Calculations on HgAl2CrF8 (Cmmm) with HSE06 yield a largest atomic magnetic moment of 2.97 Bohr magnetons, a magnetic polarization J of 0.00 T and an energy by which FM order is favored over the best competing order of -116 meV per magnetic atom.

Calculations on CuTiF7 (Imma) with r2SCAN yield a largest atomic magnetic moment of 1.20 Bohr magnetons, a magnetic polarization J of 0.00 T and an energy by which FM order is favored over the best competing order of -55 meV per magnetic atom.

Calculations on Li2Ni3IrO8 (C2/m) with r2SCAN+U yield a largest atomic magnetic moment of 1.40 Bohr magnetons, a magnetic polarization J of 0.08 T, a spin polarization ratio at the Fermi energy (absolute value) of 100 % and an energy by which FM order is favored over the best competing order of -44 meV per magnetic atom.

With r2SCAN+U, we obtain for Sr2CrRuO6 (Cmc21) a largest atomic magnetic moment of 2.17 Bohr magnetons, a magnetic polarization J of 0.00 T and an energy by which FM order is favored over the best competing order of -271 meV per magnetic atom.

With r2SCAN+U, we obtain for Ag2MnTeO6 (R3) a largest atomic magnetic moment of 2.69 Bohr magnetons, a magnetic polarization J of 0.27 T and an energy by which FM order is favored over the best competing order of 1 meV per magnetic atom.

With r2SCAN, we obtain for Zr5NbSn2 (P-4m2) (remark: the magnetic order is undecided) a largest atomic magnetic moment of 0.25 Bohr magnetons, a magnetic polarization J of 0.14 T, a spin polarization ratio at the Fermi energy (absolute value) of 10 % and an energy by which FM order is favored over the best competing order of 4 meV per magnetic atom.

Calculations on MnNiCuSi (F-43m) with r2SCAN yield a largest atomic magnetic moment of 3.59 Bohr magnetons, a magnetic polarization J of 0.98 T, a spin polarization ratio at the Fermi energy (absolute value) of 6 % and an energy by which FM order is favored over the best competing order of 77 meV per magnetic atom.

With r2SCAN, we obtain for Mn6SiBC2 (Pmma) a largest atomic magnetic moment of 2.71 Bohr magnetons, a magnetic polarization J of 1.67 T, a spin polarization ratio at the Fermi energy (absolute value) of 30 % and an energy by which FM order is favored over the best competing order of 57 meV per magnetic atom.

Calculations on RbMn2AsS (I4mm) with r2SCAN+rVV10 yield a largest atomic magnetic moment of 3.90 Bohr magnetons, a magnetic polarization J of 0.00 T and an energy by which FM order is favored over the best competing order of -500 meV per magnetic atom.

Calculations on chrysoberyl-type BeCr2O4 with r2SCAN yield a largest atomic magnetic moment of 2.44 Bohr magnetons, a magnetic polarization J of 0.00 T and an energy by which FM order is favored over the best competing order of -24 meV per magnetic atom. In the lab, it shows an ordered moment of 2.8 μB (olivine, for Cr, Cr II site, neutron diffraction).

Calculations on Ni (Fm-3m) with PBE yield a largest atomic magnetic moment of 0.68 Bohr magnetons, a magnetic polarization J of 0.69 T, a spin polarization ratio at the Fermi energy (absolute value) of 80 % and an energy by which FM order is favored over the best competing order of 46 meV per magnetic atom. Measurements on it find an ordered moment of 0.6 μB (fcc, for Ni, 0 K, neutron diffraction) and a saturation magnetisation of 0.609 T (300 K).

With PBE, we obtain for La2MnI (Fd-3m) a largest atomic magnetic moment of 3.08 Bohr magnetons, a magnetic polarization J of 0.23 T, a spin polarization ratio at the Fermi energy (absolute value) of 6 % and an energy by which FM order is favored over the best competing order of 15 meV per magnetic atom.

With HSE06, we obtain for CdV2O4 (I41/a) a largest atomic magnetic moment of 1.53 Bohr magnetons, a magnetic polarization J of 0.00 T and an energy by which FM order is favored over the best competing order of -8 meV per magnetic atom. Experiment gives CdV2O4 (I41/amd) an ordered moment of 1.19 μB (powder, for V).

Calculations on VSb (Cmcm) with PBE yield a largest atomic magnetic moment of 1.80 Bohr magnetons, a magnetic polarization J of 0.00 T and a spin polarization ratio at the Fermi energy (absolute value) of 0.0 %.

Calculations on BaNiF5 (P42/mmc) with r2SCAN+U yield a largest atomic magnetic moment of 0.90 Bohr magnetons, a magnetic polarization J of 0.00 T and an energy by which FM order is favored over the best competing order of -82.3 meV per magnetic atom.

With r2SCAN, we obtain for UAl2 (Fd-3m) a largest atomic magnetic moment of 2.43 Bohr magnetons, a magnetic polarization J of 0.00 T, a spin polarization ratio at the Fermi energy (absolute value) of 0.0 % and an energy by which FM order is favored over the best competing order of -185 meV per magnetic atom.

With r2SCAN, we obtain for ScZrCoSi2 (C2/m) (remark: the magnetic order is undecided) a largest atomic magnetic moment of 0.89 Bohr magnetons, a magnetic polarization J of 0.18 T, a spin polarization ratio at the Fermi energy (absolute value) of 21 % and an energy by which FM order is favored over the best competing order of 0.4 meV per magnetic atom.

Calculations on Gd4AsP2 (C2/c) with r2SCAN yield a largest atomic magnetic moment of 7.07 Bohr magnetons, a magnetic polarization J of 0.00 T, a spin polarization ratio at the Fermi energy (absolute value) of 3 % and an energy by which FM order is favored over the best competing order of -21 meV per magnetic atom.

Calculations on CeNiGe3 (Cmmm) with r2SCAN (remark: the magnetic order is undecided) yield a largest atomic magnetic moment of 0.87 Bohr magnetons, a magnetic polarization J of 0.00 T, a spin polarization ratio at the Fermi energy (absolute value) of 0.0 % and an energy by which FM order is favored over the best competing order of -3 meV per magnetic atom.

With r2SCAN+U, we obtain for CuCoMnF6 (P1) a largest atomic magnetic moment of 4.18 Bohr magnetons, a magnetic polarization J of 0.74 T and an energy by which FM order is favored over the best competing order of -31 meV per magnetic atom.

With r2SCAN+U, we obtain for AcCrO3 (Pm-3m) a largest atomic magnetic moment of 2.36 Bohr magnetons, a magnetic polarization J of 0.00 T and an energy by which FM order is favored over the best competing order of -113 meV per magnetic atom.

With PBE, we obtain for CuCr2S4 (Cmmm) a largest atomic magnetic moment of 2.86 Bohr magnetons, a magnetic polarization J of 0.00 T, a spin polarization ratio at the Fermi energy (absolute value) of 0.0 % and an energy by which FM order is favored over the best competing order of -63 meV per magnetic atom. Experiment gives CuCr2S4 (normal spinel, Fd-3m) a saturation moment per atom of 0.654 μB.

Calculations on Cd3Co3Fe2O12 (Ia-3d) with r2SCAN+U yield a largest atomic magnetic moment of 3.48 Bohr magnetons and a magnetic polarization J of 0.96 T.

Calculations on Mn6FePtGe (Pm) with r2SCAN yield a largest atomic magnetic moment of 3.85 Bohr magnetons, a magnetic polarization J of 0.35 T, a spin polarization ratio at the Fermi energy (absolute value) of 8 % and an energy by which FM order is favored over the best competing order of -165.8 meV per magnetic atom.